Calculated properties

According to GGA-PBE, LiBF4 [Cmcm] (remark: doubtful) has a cell volume per atom of 12 Å^3/atom. Measurements on LiBF4 (P3121) find a volume of 12.67 Å³/atom (200 K, diffraction).

At the PET-OMAD-S (machine-learned potential) level, Cd2Bi2S4IBr [Cm] ((001)-plane biaxial strain: +1.2%) shows a cell volume per atom of 25 Å^3/atom.

At the rev-vdW-DF2 level, TiSi2O6 [C222] (at 2 GPa) shows a cell volume per atom of 15 Å^3/atom.

According to MACE-MPA-0 (machine-learned potential), Co3Cu [Pmmm] has a cell volume per atom of 11 Å^3/atom.

According to r2SCAN+D4, alpha-LiAlO2 [R-3m] has a cell volume per atom of 8 Å^3/atom. When LiAlO2 (P41212) is measured, the volume is 10.52 Å³/atom (diffraction).

At the LDA level, GeSnN2 [R-3m] (at a pressure of 7.5 GPa) shows a cell volume per atom of 12 Å^3/atom.

At the GGA-PBE level, IrCo2 [P3m1] (-0.5% [1-100] uniaxial strain) shows a cell volume per atom of 12 Å^3/atom.

According to GGA-PBE, LaLuAl2O6 [R3] ((0001)-plane biaxial strain: +0.5%) has a cell volume per atom of 11 Å^3/atom.

According to PET-MAD-S 1.6 (machine-learned potential), HfNiSi2 [Pmm2] has a cell volume per atom of 15 Å^3/atom.

At the rev-vdW-DF2 level, α-SnO [P4/nmm] shows a cell volume per atom of 18 Å^3/atom. Measurements on SnO (P4/nmm) find a volume of 18.13 Å³/atom (296 K, diffraction).

According to AM05, Mg3Zn4S2Se5 [R3m] has a cell volume per atom of 24 Å^3/atom.

According to GGA-PBEsol, Cd3SSe2 [P-3m1] has a cell volume per atom of 22 Å^3/atom.

According to PW91, TiMoN2 [P-3m1] has a cell volume per atom of 10 Å^3/atom.

According to PET-MAD-S 1.6 (machine-learned potential), ilmenite-type MgGeO3 [R-3] has a cell volume per atom of 10 Å^3/atom. When it is measured, the volume is 9.67 Å³/atom (diffraction).

According to revPBE, arsenic [Pm-3m] has a cell volume per atom of 21 Å^3/atom. Experiment gives As (R-3m) a volume of 21.30 Å³/atom (4 K, diffraction).

At the GGA-PBEsol level, GeSi2O6 [C2] (+1% biaxial strain in the (001) plane) shows a cell volume per atom of 13 Å^3/atom.

At the GGA-PBE level, Hg2ZnS2Se [P3m1] (-1% [1-100] uniaxial strain) shows a cell volume per atom of 26 Å^3/atom.

At the MACE-MPA-0+D3(BJ) (machine-learned potential) level, AlGa3Sb4 [P-43m] ((110)-plane biaxial strain: -1.2%) shows a cell volume per atom of 28 Å^3/atom.

According to GGA-PBE, CaMg2Sb2 [P-3m1] (-1% [11-20] uniaxial strain) has a cell volume per atom of 29 Å^3/atom. Experimentally, unstrained CaMg2Sb2 (P-3m1) has a volume of 28.51 Å³/atom (diffraction).

According to PET-OMAD-S (machine-learned potential), Sn3PbTe4 [Pm-3m] has a cell volume per atom of 32 Å^3/atom.

According to rev-vdW-DF2, nickel(II) oxide [P4/nmm] has a cell volume per atom of 10 Å^3/atom. Experiment gives NiO (Fm-3m) a volume of 9.08 Å³/atom (diffraction).

At the r²SCAN level, Ti2CN [R-3m] (+1% biaxial strain in the (0001) plane) shows a cell volume per atom of 10 Å^3/atom.

According to CHGNet 0.3.0 (machine-learned potential), MgZnO2 [R-3m] ((0001)-plane biaxial strain: -2.4%) has a cell volume per atom of 10 Å^3/atom.

According to PET-OMat-S (machine-learned potential), MoPt2Si3 [Pmc21] has a cell volume per atom of 15 Å^3/atom. Experimentally, it has a volume of 14.57 Å³/atom (293 K, diffraction).

According to GGA-PBE, L12 Pt3Fe (remark: not the ground state) has a cell volume per atom of 15 Å^3/atom. In the lab, it shows a volume of 14.42 Å³/atom (diffraction).

According to LDA, CaAl2Ge2 [P-3m1] (+0.8% [0001] uniaxial strain) has a cell volume per atom of 21 Å^3/atom. When unstrained CaAl2Ge2 (P-3m1) is measured, the volume is 21.68 Å³/atom (293 K, diffraction).

According to r2SCAN+rVV10, Re2WMoTe8 [Pm] (at 1.5 GPa) has a cell volume per atom of 25 Å^3/atom.

According to r²SCAN, TaW2MoN4 [P-3m1] has a cell volume per atom of 10 Å^3/atom.

According to MACE-MPA-0 (machine-learned potential), InGa5Al2N8 [P-42m] has a cell volume per atom of 12 Å^3/atom.

According to r²SCAN, InSc3N4 [Pmm2] ((001)-plane biaxial strain: +1%) has a cell volume per atom of 14 Å^3/atom.

At the rev-vdW-DF2 level, hafnium disilicide [P6/mmm] shows a cell volume per atom of 16 Å^3/atom. Experimentally, HfSi2 (Cmcm) has a volume of 16.23 Å³/atom (diffraction).

According to GGA-PBE, w-BN [P63mc] (+1% biaxial strain in the (10-10) plane) has a cell volume per atom of 6 Å^3/atom. When unstrained BN (F-43m) is measured, the volume is 5.91 Å³/atom (diffraction).